DFT results

1. Hf3CoRu2B3 (Amm2), -1% biaxial strain in the (100) plane: DFT-PBE density of states within about 0.2 eV of the Fermi level 0.296 states/eV per atom
2. Ba2ZrTiO6 (Fm-3m): DFT (LDA) calculated band gap 2.4 eV; vs experimental value: Ba2ZrTiO6 (alloy, Pm-3m): band gap 3.3 eV (diffuse reflectance)
3. Hf3N4 (I-43d): DFT (r2SCAN) bulk modulus 149 GPa; vs experimental value: Hf3N4 (cubic (c-Hf3N4), I-43d): bulk modulus 227 GPa
4. BaHgF4 (R-3m): WC calculated band gap 2.2 eV